DFT results

rhombohedral CaCN₂ (calcium carbodiimide) (R-3m, #166) (-0.75% isotropic strain within the (0001) plane) was studied in DFT-PBEsol (remark: without LO-TO splitting), where its highest Γ-point phonon frequency equals 2090 1/cm. Measurements on unstrained CaCN2 (R-3m) find a highest zone-centre phonon of 2031 cm⁻¹ (powder, IR absorption).
wurtzite AlN (P63mc) was studied in PET-OMat-S (machine-learned potential) (remark: without LO-TO splitting), where its highest Γ-point phonon frequency equals 704 1/cm. As measured, AlN (F-43m) has a highest zone-centre phonon of 646 cm⁻¹ (film, infrared spectroscopic ellipsometry).
breithauptite (nickel monoantimonide) (at 20 GPa) was studied in DFT-PBEsol (remark: without LO-TO splitting), where its highest Γ-point phonon frequency equals 342 1/cm.
Within DFT-PBEsol, elemental silicon-II (remark: without LO-TO splitting) is found to have a highest Γ-point phonon frequency of 335 1/cm. Experimentally, Si (Fd-3m) has a highest zone-centre phonon of 520 cm⁻¹ (Raman scattering).